We ran GGA-PBE on VSnS4 [Imma] and found that its enthalpy of formation is -0.54 eV/atom. We ran GGA-PBEsol on an atomically thin sheet of GeSSe (on the lattice of SnSSe) (remark: without LO-TO splitting) and found that its maximum zone-center phonon frequency (no LO-TO splitting) is 323 1/cm. When CsNaF2 [R-3m] (+1% biaxial strain in the (0001) plane) is calculated with GGA-PBEsol, the calculated min. direct gap is 5.281 eV. When tetragonal Mo2N (+2.4% biaxial strain in the (001) plane) is calculated with GGA-PBEsol, the a-axis length is 4.317 Å, the length of lattice vector c is 7.763 Å, the crystal density is 9.453 g/cm^3, the mean nearest-neighbor separation is 2.053 Å, the shortest Mo nearest-neighbour distance is 2.053 Å and the first-shell Mo bond distance (max.) is 2.161 Å. Measurements on unstrained Mo2N (tetragonal, I41/amd) find a = 4.21, c = 8.06 Å. Measurements on unstrained Mo2N (β, tetragonal, I41/amd) find a density of 9.3 g/cm³. When Si3Sb4 [P31c] is calculated with GGA-PBEsol, the V/N is 28.6 Å^3/atom. We ran BLYP on ZrNbSi4 [Amm2] (on the lattice of TiNbSi4) and found that its density of states N(E) averaged over approximately E_F ± 0.2 eV is 0.391 states/eV per atom. We ran GGA-PBE on YAlO3 [R-3c] (+1% biaxial strain in the (0001) plane) and found that its calculated min. direct gap is 4.942 eV. We ran PBE0 on YScAl2N4 [Pmm2] (-0.75% biaxial strain in the (100) plane) and found that its calculated min. direct gap is 2.816 eV. When HfZrSiGeO8 [I-4m2] (+3% uniaxial strain along [110], other dimensions held) is calculated with PET-OMat-S (machine-learned potential), the strain energy E_s is 8.008 meV per atom and the axial stress under uniaxial loading (tensile positive) is 7.182 GPa. When MgGeN2 [R-3m] (-1.6% uniaxial strain along [0001]) is calculated with GGA-PBE, the static k value is 23.2. When Ag2B [P42/mnm] is calculated with PET-MAD-S 1.6 (machine-learned potential), the V/N is 15.4 Å^3/atom. When AgNa7O4 [R-3m] is calculated with WC (remark: doubtful), the harmonic average of the effective mass of holes over crystal directions is 3.972 m0. We ran PET-OMat-S (machine-learned potential) on CrTiNbN3 [P3m1] (-1% biaxial strain in the (11-20) plane) and found that its V/N is 9.7 Å^3/atom. We ran vdW-DF2 on In2ScAlN4 [Cm] (remark: doubtful: it includes the strain energy of another functional's geometry) and found that its enthalpy of formation is -0.90 eV/atom. We ran PET-OMat-S (machine-learned potential) on Pd3CoB4 [Pm] and found that its enthalpy of formation is -0.05 eV/atom. We ran GGA-PBE on Pb2TiRuO6 [P4/mmm] and found that its enthalpy of formation is -1.64 eV/atom. When Mn3NiN [Pm-3m] is calculated with GGA-PBEsol, the V/N is 10.4 Å^3/atom. In experiments on it, the volume is 11.74 Å³/atom (diffraction). We ran r²SCAN on a sheet of PbSe and found that its conduction band minimum below the vacuum level is 2.94 eV. When IrMnO4 [Cmmm] is calculated with GGA-PBEsol (remark: not the ground state), the enthalpy of formation is -1.30 eV/atom. We ran GGA-PBE on PtPd2NiSi4 [Pm] (-1.6% biaxial strain in the (001) plane) and found that its a-axis length is 5.455 Å, its lattice parameter b is 3.429 Å, its length of lattice vector c is 6.084 Å, its crystal density is 8.448 g/cm^3, its mean nearest-neighbor separation is 2.391 Å and its shortest Si nearest-neighbour distance is 2.354 Å. When 2H-WTe2 (-3% biaxial strain in the (0001) plane) is calculated with rev-vdW-DF2, the strain energy E_s is 24.42 meV per atom and the mean in-plane normal stress in the tension-positive convention is -5.114 GPa. When Sr2PbTiO6 [P4/mmm] is calculated with SevenNet-0 (machine-learned potential), the enthalpy of formation is -2.38 eV/atom. We ran GGA-PBE on Al2S3 [Cc] (on the lattice of Ga2S3) and found that its mean nearest-neighbor separation is 2.242 Å and its mean distance d_avg of the 4 nearest atoms from the Al site is 2.290 Å. We ran GGA-PBEsol on ThPt2Si2 [I4/mmm] and found that its softest optical mode frequency at q = 0 (negative if unstable) is 42.76 1/cm.